DFT results

Ta2CrCu (P4/mmm)
functional: PET-OMat-S (machine-learned potential)
bulk modulus B: 198 GPa

hexagonal CrN<sub>2</sub> (chromium nitride) (P-6m2)
functional: r2SCAN
bulk modulus B: 352 GPa
observed: CrN2 (P63/mmc): bulk modulus 286 GPa (in situ high-pressure X-ray diffraction)

tetragonal Co-Cu-Al compound Co<sub>5</sub>Cu<sub>2</sub>Al<sub>7</sub> (P4/mmm)
functional: MACE-MPA-0 (machine-learned potential)
bulk modulus B: 170 GPa

Ti2Fe2RhPtAl2 (P-4m2)
functional: PET-OMat-S (machine-learned potential)
bulk modulus B: 189 GPa

trigonal In<sub>4</sub>NAs<sub>3</sub> (P3m1), cell parameters taken from In<sub>4</sub>NP<sub>3</sub>
functional: PBEsol
bulk modulus B: 92 GPa

tetragonal Rh-Co-Ru-Al compound RhCo<sub>2</sub>Ru<sub>2</sub>Al<sub>5</sub> (P4/mmm)
functional: MACE-MPA-0 (machine-learned potential)
bulk modulus B: 191 GPa

monoclinic Ce<sub>3</sub>LuTe<sub>2</sub>SeS (Pm)
functional: MACE-MPA-0 (machine-learned potential)
bulk modulus B: 59 GPa

A15 V<sub>3</sub>Si (Pm-3n)
functional: r2SCAN
bulk modulus B: 206 GPa
observed: bulk modulus 171 GPa (300 K)